Simulation summary

| formula | space group | system | lab value | theory | remark | result |
|---|---|---|---|---|---|---|
| SnHf2C MAX phase | - | - | - | r²SCAN | - | atomisation energy per atom 6.73 eV/atom |
| K2SiO3 | No. 14 | - | - | r²SCAN | - | atomisation energy per atom 5.01 eV/atom |
| Ti3O7H2 | No. 12 | at the r2SCAN+rVV10 geometry | Ti3O7H2 (layered trititanate, C2/m): band gap 3.65 eV (nanostructure, UV-vis diffuse reflectance) | HSE06 with spin-orbit coupling | - | theoretical minimum direct band gap 4.83 eV |
| rocksalt SrTe | No. 225 | - | - | r²SCAN | - | isotropic shear modulus 22.5 GPa; tensile modulus (isotropic) 55.6 GPa; isotropic Poisson ratio ν 0.236; elastic stiffness coefficient c11 82.6 GPa; elastic stiffness coefficient c12 11.2 GPa; elastic stiffness coefficient c13 11.2 GPa |
| rocksalt KCl | No. 225 | - | electronic permittivity 2.13 (NaCl type) | revPBE | - | high-frequency dielectric constant ε∞ 2.17 |
| In3Ce | No. 221 | - | a = 4.689 Å | PBEsol | - | lattice parameter a 4.622 Å |
| B2 CsBr | - | - | zone-centre LO phonon 112 cm⁻¹ (infrared reflectivity oscillator fit) | PBEsol | - | maximum Gamma-point phonon wavenumber with the LO-TO correction 109 cm⁻¹; zone-centre longitudinal optic mode frequency 109 cm⁻¹ |
| RhHo | No. 221 | - | formation enthalpy -174 kJ/mol, or -0.904 eV/atom (298 K, high temperature calorimetry) | rVV10 | - | formation energy per atom -0.91 eV/atom |
| Ag2GeS3 | No. 36 | - | a = 11.791, b = 7.079, c = 6.344 Å (diffraction, on the paper's own axes) | r2SCAN+D4 | - | lattice parameter a 11.723 Å; lattice constant b 7.020 Å; c lattice constant 6.421 Å |
| CePO4 | P21/c | - | formation enthalpy -1964 kJ/mol (powder, 298 K, oxide melt solution calorimetry) | r2SCAN+D4 | - | formation energy per atom -3.29 eV/atom |
| D019 Mg0.75Cd0.25 | - | - | Debye temperature 290 K (calorimetric, low-temperature limit) | revPBE+D3 | - | longitudinal sound velocity 4.74 km s⁻¹; vT 2.73 km s⁻¹; θD 331 K |
| CaC2 | No. 139 | - | - | HSE06+D3 | - | theoretical minimum direct band gap 3.68 eV |
| triclinic WCuO4 | No. 2 | - | formation enthalpy -1105 kJ/mol, or -1.9088 eV/atom (298 K) | optB88-vdW | - | formation energy per atom -1.82 eV/atom |
| cristobalite-type BPO4 | - | - | - | revPBE+D3 | - | formation energy per atom -2.18 eV/atom |
| thio-LISICON Li4GeS4 | - | - | volume 18.59 Å³/atom (diffraction) | BLYP | - | V/N 19.9 Å^3/atom |
| alpha-Li3N | - | - | a = 3.665, c = 3.89 Å (Li3N type, hP4) | revPBE+D3 | - | lattice parameter a 3.517 Å; c lattice constant 3.729 Å |
| Nb2Rb3AsSe11 | No. 9 | - | - | HSE06 | - | lattice parameter a 15.278 Å; lattice constant b 13.765 Å; c lattice constant 10.104 Å; lattice parameter β 98.60 deg |
| Cs2W3O12Te | No. 173 | - | a = 7.328, c = 12.408 Å (296 K, diffraction) | r2SCANh | - | lattice parameter a 7.319 Å; c lattice constant 12.551 Å |
| V2GeC | No. 194 | - | - | r²SCAN | without LO-TO splitting | top zone-centre optical mode 665 cm⁻¹ |
| Al3Pd2Sm | No. 191 | - | - | optB86b-vdW | - | longitudinal sound velocity 5.39 km s⁻¹; vT 3.01 km s⁻¹; θD 381 K |
| calcite-type FeBO3 | No. 167 | - | - | PBE | without LO-TO splitting | top zone-centre optical mode 1163 cm⁻¹ |
| B1 HfC | - | - | formation enthalpy -227 kJ/mol, or -1.176 eV/atom (298 K, combustion calorimetry) | r²SCAN | - | formation energy per atom -1.09 eV/atom |
| monoclinic NdPO4 | - | - | b = 6.956 Å (powder X-ray diffraction, on the paper's own axes) | optB88-vdW | - | lattice parameter a 6.444 Å; lattice constant b 6.999 Å; c lattice constant 8.179 Å; lattice parameter β 126.32 deg |
| AlLiSi2O6 | No. 15 | - | - | B3LYP | - | theoretical band gap Eg 7.78 eV |
| Li2B4O7 | I41cd | - | formation enthalpy -804 kcal/mol (298 K) | BEEF-vdW, with its ensemble's spread | - | formation energy per atom -2.42 eV/atom |
| ZB GaAs | - | - | volume 22.59 Å³/atom (diffraction) | LDA | - | V/N 22.0 Å^3/atom |
| B2 AlPd | - | - | AlPd (phase not stated): formation enthalpy -39 kcal/mol, or -0.846 eV/atom (298 K) | r²SCAN | - | formation energy per atom -0.89 eV/atom |
| beta-AgI | - | at the r2SCAN+rVV10 geometry | band gap 2.8 eV | B3LYP | - | theoretical band gap Eg 2.78 eV |
| manganosite (MnO) | - | geometry: r2SCAN+U | - | r2SCAN0 | - | theoretical minimum direct band gap 4.83 eV |
| Cs2SnI6 | Fm-3m | - | - | r²SCAN | - | theoretical minimum direct band gap 0.44 eV |
| delta-AuSn | P63/mmc | - | a = 4.323, c = 5.523 Å (NiAs (B8) type, powder, X-ray diffraction) | PBE | - | lattice parameter a 4.411 Å; c lattice constant 5.671 Å |
| Fe2P | P-62m | - | saturation moment per atom 0.98 μB (single crystal, 4.2 K, magnetization along the principal axes) | BLYP | - | magnetization M 0.99 μ_B/atom |